DFT results

## Ni<sub>3</sub>Pd (space group Pmmm)
LDA results
DOS within ~0.2 eV of E<sub>F</sub>: 1.766 states/eV per atom
average v<sub>F</sub>: 2.088 10⁵ m/s
spin polarization near the Fermi level: -80.77 %
maximum atom-resolved spin moment: 0.758 μ_B

## cubic Br<sub>6</sub>Rb<sub>2</sub>Sn
PBE results
Hill-averaged shear modulus G<sub>H</sub>: 4.68 GPa
Hill-averaged Young's modulus: 12.04 GPa
C<sub>11</sub>: 13.68 GPa
C<sub>12</sub>: 7.23 GPa
C<sub>44</sub>: 6.01 GPa
experiment: C11 = 19 GPa (Brillouin scattering / ultrasonics), C12 = 10.4 GPa (Brillouin scattering / ultrasonics), C44 = 8.4 GPa (Brillouin scattering / ultrasonics)

## Pb2FeCoO6 (space group Fm-3m)
PET-OMat-S (machine-learned potential) results
average volume per atom: 11.7 Å^3/atom

## Ga<sub>2</sub>InP<sub>3</sub> (space group P3m1)
HSE06@PBE results
calculated minimum direct energy gap: 1.785 eV